RuO2 [P42/mnm] | DFT (r2SCAN) | V/N 10 A^3/atom; vs expt.: volume = 10.46 Å³/atom (diffraction)
Ti₂SiCrC₄ [P3m1] | DFT-PBEsol | V/N 12 A^3/atom
CrNi₆Sb [P4/mmm] | DFT-PBEsol | V/N 12 A^3/atom
MnAl [Pm-3m], +0.8% biaxial strain in the (001) plane | DFT-PBEsol | V/N 12 A^3/atom